DFT results

1. CdCaH<sub>2</sub>F<sub>2</sub> [Cmmm]: PBE+D3(BJ) atomic volume 14.0 Å^3/atom
2. LaAlO<sub>3</sub> [Imma], (001)-plane biaxial strain: +3.6%: GGA-PBE atomic volume 11.8 Å^3/atom; vs observed: unstrained LaAlO3 (Pm-3m): volume = 11.08 Å³/atom (diffraction)
3. InGaAs<sub>2</sub> [P3m1]: GGA-PBE atomic volume 26.7 Å^3/atom
4. Co8SiGe3 [Imm2]: LDA atomic volume 10.7 Å^3/atom